DFT results

Compound & Symmetry & System & Functional & Remark & Result & expt. \\
\hline
ilmenite NaNbO3 & - & - & PET-OMAD-S (machine-learned potential) & - & shear modulus (Hill average) 38.30 GPa; Young's modulus (Hill average) 98.96 GPa; elastic constant C11 192.7 GPa; elastic constant C12 96.01 GPa; elastic constant C13 30.65 GPa; elastic constant C33 91.94 GPa & - \\
cubic La4SbP3 & Pm-3m, no. 221 & - & DFT (PBEsol) & - & shear modulus (Hill average) 41.11 GPa; Young's modulus (Hill average) 103.3 GPa; highest zone-centre vibration of the computed cell 192.0 cm⁻¹; energy of mixing from LaP and LaSb in the Fm-3m structure 74.16 meV/atom; Poisson's ratio (Hill average) 0.257; longitudinal speed of sound in a polycrystal 4.730 km/s & - \\
hexagonal TiMoN2 & P-6m2, no. 187 & - & PET-OMat-S (machine-learned potential) & - & shear modulus (Hill average) 201.9 GPa; Young's modulus (Hill average) 498.7 GPa; elastic constant C11 573.8 GPa; elastic constant C12 183.7 GPa; elastic constant C13 165.6 GPa; elastic constant C33 644.6 GPa & - \\
orthorhombic TaNbAl6 & Cmmm, no. 65 & - & PET-OMAD-S (machine-learned potential) & - & shear modulus (Hill average) 86.27 GPa; Young's modulus (Hill average) 209.1 GPa; highest zone-centre vibration of the computed cell 381.0 cm⁻¹; energy of mixing from TaAl3 and NbAl3 in the I4/mmm structure -0.814 meV/atom; Poisson's ratio (Hill average) 0.212; longitudinal speed of sound in a polycrystal 6.383 km/s & - \\
zinc-blende TiC & F-43m & - & DFT (PBEsol) & - & shear modulus (Hill average) 33.97 GPa; Young's modulus (Hill average) 95.67 GPa; elastic constant C11 194.8 GPa; elastic constant C12 163.2 GPa; elastic constant C44 56.26 GPa & TiC (face centered cubic, Fm-3m): shear modulus = 186 GPa; TiC (phase not stated): Young's modulus = 450 GPa (fibre, tensile modulus) \\
NaI & Fm-3m & - & DFT (LDA) & - & shear modulus (Hill average) 10.74 GPa; Young's modulus (Hill average) 27.50 GPa; elastic constant C11 44.41 GPa; elastic constant C12 9.04 GPa; elastic constant C44 7.60 GPa & shear modulus = 8.6 GPa (rock salt, single crystal, 295 K, Hill average of single-crystal constants, ultrasonic pulse), Young's modulus = 22 GPa, C11 = 30.2 GPa (cubic, single crystal, 298 K), C12 = 8.8 GPa (NaCl structure, single crystal, 298 K, adiabatic, ultrasonic), C44 = 7.37 GPa (single crystal, 293 K, ultrasonic) \\
tetragonal Cs2ICl & P4/mmm, no. 123 & - & DFT (LDA) & - & shear modulus (Hill average) 11.18 GPa; Young's modulus (Hill average) 28.11 GPa; Poisson's ratio (Hill average) 0.257; longitudinal speed of sound in a polycrystal 2.693 km/s; transverse speed of sound in a polycrystal 1.540 km/s; elastic Debye temperature 151.9 K & - \\
LiAsO3 & R-3c & - & DFT (PBEsol) & - & shear modulus (Hill average) 25.04 GPa; Young's modulus (Hill average) 63.50 GPa; elastic constant C11 110.5 GPa; elastic constant C12 44.82 GPa; elastic constant C13 10.04 GPa & - \\
cubic ScCu & Pm-3m, no. 221 & in the ScAu lattice & DFT (PBEsol) & doubtful & shear modulus (Hill average) 34.31 GPa; Poisson's ratio (Hill average) 0.237; longitudinal speed of sound in a polycrystal 4.570 km/s; transverse speed of sound in a polycrystal 2.684 km/s; elastic Debye temperature 332.4 K & - \\
tetragonal ZnCdTe2 & P-4m2, no. 115 & - & DFT (LDA) & - & shear modulus (Hill average) 19.50 GPa; Young's modulus (Hill average) 51.82 GPa; highest zone-centre vibration of the computed cell 178.3 cm⁻¹; energy of mixing from CdTe and ZnTe in the F-43m structure 10.93 meV/atom; Poisson's ratio (Hill average) 0.328; longitudinal speed of sound in a polycrystal 3.571 km/s & - \\
marcasite-type FeP2 & Pnnm & - & PET-OMAD-S (machine-learned potential) & - & shear modulus (Hill average) 137.9 GPa; Young's modulus (Hill average) 330.8 GPa; Poisson's ratio (Hill average) 0.199; longitudinal speed of sound in a polycrystal 8.326 km/s; transverse speed of sound in a polycrystal 5.101 km/s; elastic Debye temperature 726.3 K & - \\
hexagonal GaN & - & under 9 GPa pressure & DFT (PBEsol) & - & shear modulus (Hill average) 107.3 GPa; Young's modulus (Hill average) 278.3 GPa; elastic constant C11 384.1 GPa; elastic constant C12 169.2 GPa; elastic constant C13 129.8 GPa & GaN (P63mc) at ambient pressure: shear modulus = 123 GPa (isotropic average of measured elastic constants), Young's modulus = 308 GPa (single crystal), C11 = 390 GPa (single crystal, 300 K), C13 = 106 GPa (single crystal, 300 K); GaN (wurtzite, P63mc) at ambient pressure: C12 = 145 GPa \\
rock-salt NaH & - & under 12 GPa pressure & DFT (PBE) & - & shear modulus (Hill average) 33.77 GPa; Young's modulus (Hill average) 86.02 GPa; elastic constant C11 128.1 GPa; elastic constant C12 30.96 GPa; elastic constant C44 26.39 GPa & - \\
hexagonal AgCu2Sn & P-6m2, no. 187 & - & PET-OMat-S (machine-learned potential) & - & shear modulus (Hill average) 13.59 GPa; Young's modulus (Hill average) 38.60 GPa; elastic constant C11 90.63 GPa; elastic constant C12 80.76 GPa; elastic constant C13 66.13 GPa; elastic constant C33 121.6 GPa & - \\
rock-salt LiCl & - & - & DFT (PBEsol) & - & shear modulus (Hill average) 23.95 GPa; Young's modulus (Hill average) 58.66 GPa; elastic constant C11 64.56 GPa; elastic constant C12 20.94 GPa; elastic constant C44 25.50 GPa; Poisson's ratio (Hill average) 0.225 & shear modulus = 19.3 GPa, Young's modulus = 47.97 GPa (NaCl structure, polycrystal, 298 K, Voigt-Reuss-Hill average of single-crystal constants, from single-crystal elastic constants), C11 = 49.4 GPa (300 K), C12 = 23.1 GPa (single crystal, 295 K), C44 = 24.95 GPa (single crystal, 295 K), Poisson's ratio = 0.244 (single crystal, 300 K) \\
rhombohedral RbYS2 & R-3m, no. 166 & +0.8% biaxial strain parallel to (0001) & DFT (PBEsol) & - & shear modulus (Hill average) 28.28 GPa; Young's modulus (Hill average) 70.04 GPa; elastic constant C11 87.47 GPa; elastic constant C12 23.35 GPa; elastic constant C13 25.13 GPa & - \\
rhombohedral In4P3As & R3m, no. 160 & - & DFT (PBEsol) & - & shear modulus (Hill average) 30.85 GPa; Young's modulus (Hill average) 79.70 GPa; elastic constant C11 111.7 GPa; elastic constant C12 43.08 GPa; elastic constant C13 36.17 GPa & - \\
wurtzite InN & P63mc & - & PET-OMAD-S (machine-learned potential) & - & shear modulus (Hill average) 49.96 GPa; Young's modulus (Hill average) 132.8 GPa; elastic constant C11 201.0 GPa; elastic constant C12 102.2 GPa; elastic constant C13 86.28 GPa; elastic constant C33 215.1 GPa & C12 = 104 GPa (wurtzite, 300 K); InN (P63mc): C11 = 225 GPa (film, grazing-incidence inelastic x-ray scattering), C13 = 108 GPa (film, grazing-incidence inelastic x-ray scattering), C33 = 265 GPa (film, grazing-incidence inelastic x-ray scattering) \\
Mg2Si & Fm-3m & -1.5% uniaxial strain along [001] & DFT (PBEsol) & - & shear modulus (Hill average) 45.20 GPa; Young's modulus (Hill average) 107.9 GPa; energy relative to the unstrained cell 1.804 meV/atom; uniaxial stress, positive in tension -1.663 GPa; Poisson's ratio (Hill average) 0.193; longitudinal speed of sound in a polycrystal 7.639 km/s & unstrained Mg2Si (Fm-3m): shear modulus = 47.6 GPa (single crystal, isotropic average of measured single-crystal elastic constants), Poisson's ratio = 0.18; unstrained Mg2Si (antifluorite, Fm-3m): Young's modulus = 120 GPa \\
trigonal TiMoN & P3m1, no. 156 & - & PET-OMat-S (machine-learned potential) & - & shear modulus (Hill average) 103.0 GPa; Young's modulus (Hill average) 268.0 GPa; elastic constant C11 412.2 GPa; elastic constant C12 106.8 GPa; elastic constant C13 147.8 GPa; elastic constant C33 384.6 GPa & - \\
half-Heusler ScNiBi & - & - & PET-OMAD-S (machine-learned potential) & - & shear modulus (Hill average) 57.63 GPa; Young's modulus (Hill average) 143.3 GPa; elastic constant C11 176.2 GPa; elastic constant C12 51.38 GPa; elastic constant C44 54.66 GPa; highest zone-centre vibration of the computed cell 229.7 cm⁻¹ & - \\
MoV2 & Fd-3m & - & MACE-MPA-0 (machine-learned potential) & - & shear modulus (Hill average) 73.30 GPa; Young's modulus (Hill average) 197.0 GPa; elastic constant C11 289.8 GPa; elastic constant C12 171.0 GPa; elastic constant C44 84.36 GPa; Poisson's ratio (Hill average) 0.344 & - \\
trigonal ZnSiN2 & P3m1, no. 156 & - & PET-OMAD-S (machine-learned potential) & - & shear modulus (Hill average) 95.32 GPa; Young's modulus (Hill average) 243.5 GPa; elastic constant C11 322.9 GPa; elastic constant C12 124.5 GPa; elastic constant C13 89.39 GPa; elastic constant C33 386.4 GPa & - \\
delafossite CuAlO2 & R-3m & - & DFT (LDA) & - & shear modulus (Hill average) 86.93 GPa; Young's modulus (Hill average) 227.6 GPa; elastic constant C11 321.2 GPa; elastic constant C12 85.16 GPa; elastic constant C13 108.2 GPa & - \\
cubic B4P3N & P-43m, no. 215 & - & PET-OMat-S (machine-learned potential) & - & shear modulus (Hill average) 176.5 GPa; Young's modulus (Hill average) 397.2 GPa; highest zone-centre vibration of the computed cell 861.2 cm⁻¹; energy of mixing from BP and BN in the F-43m structure 347.2 meV/atom; Poisson's ratio (Hill average) 0.126; Vickers hardness (empirical estimate) 26.65 GPa & - \\
rhombohedral MgZnO2 & R-3m, no. 166 & +0.8% [1-100] uniaxial strain & DFT (PBEsol) & - & shear modulus (Hill average) 83.37 GPa; Young's modulus (Hill average) 214.9 GPa; energy relative to the unstrained cell 0.346 meV/atom; uniaxial stress, positive in tension 1.890 GPa; Poisson's ratio (Hill average) 0.289 & - \\
fcc Al & - & - & DFT (PBEsol) & doubtful & shear modulus (Hill average) 31.02 GPa; Young's modulus (Hill average) 82.75 GPa; Poisson's ratio (Hill average) 0.334; longitudinal speed of sound in a polycrystal 6.697 km/s; transverse speed of sound in a polycrystal 3.346 km/s; elastic Debye temperature 441.9 K & shear modulus = 26.5 GPa (isotropic-solid value), Young's modulus = 70 GPa (fcc), Poisson's ratio = 0.34 (bulk), longitudinal speed of sound = 6300 m/s, or 6.3 km/s (typical value), transverse speed of sound = 3.13 km/s (polycrystal, commercial purity foil, ultrasonic velocity), Debye temperature = 385 K (calorimetric, Debye fit near T = 0.3 theta) \\
cubic BaCl2 & Fm-3m, no. 225 & - & DFT (LDA) & - & shear modulus (Hill average) 14.32 GPa; Young's modulus (Hill average) 38.28 GPa; elastic constant C11 63.00 GPa; elastic constant C12 27.05 GPa; elastic constant C44 12.30 GPa & - \\
CsCl-type RuSi & Pm-3m, no. 221 & - & DFT (PBEsol) & - & shear modulus (Hill average) 124.3 GPa; Young's modulus (Hill average) 324.9 GPa; elastic constant C11 547.0 GPa; elastic constant C12 146.6 GPa; elastic constant C44 89.47 GPa; Poisson's ratio (Hill average) 0.307 & - \\
hexagonal AuAg2Sn & P-6m2, no. 187 & - & MACE-MPA-0 (machine-learned potential) & - & shear modulus (Hill average) 12.64 GPa; Young's modulus (Hill average) 35.65 GPa; elastic constant C11 78.28 GPa; elastic constant C12 59.24 GPa; elastic constant C13 55.21 GPa; elastic constant C33 98.75 GPa & - \\
zinc-blende BeSe & - & under 20 GPa pressure & DFT (PBEsol) & - & shear modulus (Hill average) 63.96 GPa; Young's modulus (Hill average) 168.2 GPa; elastic constant C11 207.6 GPa; elastic constant C12 123.3 GPa; elastic constant C44 84.64 GPa & - \\
tetragonal Hf2ZrTiN4 & I4/mmm, no. 139 & - & PET-OMat-S (machine-learned potential) & - & shear modulus (Hill average) 136.4 GPa; Young's modulus (Hill average) 346.7 GPa; elastic constant C11 506.3 GPa; elastic constant C12 126.7 GPa; elastic constant C13 122.8 GPa; elastic constant C33 512.2 GPa & - \\